{"formula": "HfTiVTa2C5", "sg": "Pm, No. 6", "case": "(001) plane strained biaxially by +0.8%", "xc": "MACE-MPA-0 (machine-learned potential)", "atomic volume [A^3/atom]": 11}
{"formula": "MgCdSe2", "sg": "P-4m2", "xc": "HSE", "atomic volume [A^3/atom]": 28}
{"formula": "ScGa3Al2N6", "sg": "C222, No. 21", "xc": "PET-OMAD-S (machine-learned potential)", "atomic volume [A^3/atom]": 12}
{"formula": "Al3GaBP5", "sg": "Cm, No. 8", "case": "-1% axial strain in the [001] direction", "xc": "GFN1-xTB (tight binding)", "atomic volume [A^3/atom]": 20}
{"formula": "Ga2STe2", "sg": "Imm2", "xc": "GGA-PBEsol", "atomic volume [A^3/atom]": 28}
{"formula": "Sr2Cd3GaSn4", "sg": "P-4m2", "xc": "r²SCAN", "atomic volume [A^3/atom]": 28}
{"formula": "ordered Sr0.5Ca0.5AuSi", "sg": "P-3m1, No. 164", "xc": "GGA-PBEsol", "atomic volume [A^3/atom]": 23}
{"formula": "BiTaO4", "sg": "I4_1/amd, No. 141", "xc": "MS0", "atomic volume [A^3/atom]": 16, "lab value": "BiTaO4 (Pnna): volume 13.72 Å³/atom (diffraction)"}
{"formula": "SnSb4Se7", "sg": "P-3m1, No. 164", "xc": "LDA", "atomic volume [A^3/atom]": 25}
{"formula": "Zr3TaSb2As2", "sg": "P-6m2", "xc": "GGA-PBEsol", "atomic volume [A^3/atom]": 21}
{"formula": "LiNbRhTl", "sg": "F-43m, No. 216", "xc": "r²SCAN", "atomic volume [A^3/atom]": 16}
{"formula": "Cu2CdGeS2Te2", "sg": "Ama2, No. 40", "case": "(100) plane strained biaxially by +1.6%", "xc": "GGA-PBEsol", "atomic volume [A^3/atom]": 24}
{"formula": "SbSeBr", "sg": "P63mc", "xc": "rev-vdW-DF2", "atomic volume [A^3/atom]": 30}
{"formula": "Ir2CdGa", "sg": "Fm-3m, No. 225", "xc": "GGA-PBEsol", "atomic volume [A^3/atom]": 15}
{"formula": "Hf3Ti3CoSb2", "sg": "P-62m, No. 189", "xc": "SG4", "atomic volume [A^3/atom]": 19}
{"formula": "ZrTiSe4", "sg": "P2/m", "xc": "r2SCAN+D3(BJ)", "atomic volume [A^3/atom]": 24, "lab value": "volume 23.13 Å³/atom (diffraction)"}
{"formula": "Cr2As", "sg": "Fm-3m", "xc": "PET-OMat-S (machine-learned potential)", "remark": "not the ground state", "atomic volume [A^3/atom]": 16, "lab value": "Cr2As (P4/nmm): volume 13.64 Å³/atom (diffraction)"}
{"formula": "MoSbF6", "sg": "R-3, No. 148", "xc": "GGA-PBEsol", "atomic volume [A^3/atom]": 16}
{"formula": "wurtzite InAs", "sg": "P63mc", "xc": "WC", "atomic volume [A^3/atom]": 28, "lab value": "InAs (F-43m): volume 27.79 Å³/atom (diffraction)"}
{"formula": "Mn6Bi2P", "sg": "P-62m, No. 189", "case": "non-spin-polarized", "xc": "r²SCAN", "atomic volume [A^3/atom]": 14}
{"formula": "MgCd2Te3", "sg": "C2", "xc": "PET-MAD-S 1.6 (machine-learned potential)", "atomic volume [A^3/atom]": 31}
{"formula": "Ca6SnSiNF", "sg": "F-43m, No. 216", "xc": "vdW-DF3-opt1", "atomic volume [A^3/atom]": 22}
{"formula": "Ag2CdSnTe4", "sg": "I-42m, No. 121", "case": "-2% axial strain in the [001] direction", "xc": "r²SCAN", "atomic volume [A^3/atom]": 34}
{"formula": "HfPt2", "sg": "I4/mmm, No. 139", "xc": "r²SCAN", "atomic volume [A^3/atom]": 17}
{"formula": "alpha-Zr", "sg": "P63/mmc", "xc": "LDA", "atomic volume [A^3/atom]": 22, "lab value": "volume 23.28 Å³/atom (diffraction)"}
{"formula": "FeNi5", "sg": "Pmmm, No. 47", "xc": "GGA-PBEsol", "atomic volume [A^3/atom]": 10}
{"formula": "Ti2Nb3MoC4", "sg": "P3m1, No. 156", "xc": "PET-OMat-S (machine-learned potential)", "atomic volume [A^3/atom]": 13}
{"formula": "Ba2HgSbBi", "sg": "Cmc2_1, No. 36", "xc": "r²SCAN", "atomic volume [A^3/atom]": 39}
{"formula": "eta2-AlCu", "sg": "C2/m", "case": "+1.5% biaxial strain in the (001) plane", "xc": "r²SCAN", "atomic volume [A^3/atom]": 14, "lab value": "unstrained AlCu (C2/m): volume 14.03 Å³/atom (diffraction)"}
{"formula": "Pb3SnSe4", "sg": "C2/m, No. 12", "case": "at 1 gigapascals", "xc": "GGA-PBEsol", "atomic volume [A^3/atom]": 27}
{"formula": "C4Br2F6Te", "sg": "C2/c, No. 15", "xc": "HSE06+D3", "atomic volume [A^3/atom]": 19}
{"formula": "FeCo7", "sg": "Fm-3m, No. 225", "xc": "PET-OMat-S (machine-learned potential)", "atomic volume [A^3/atom]": 11}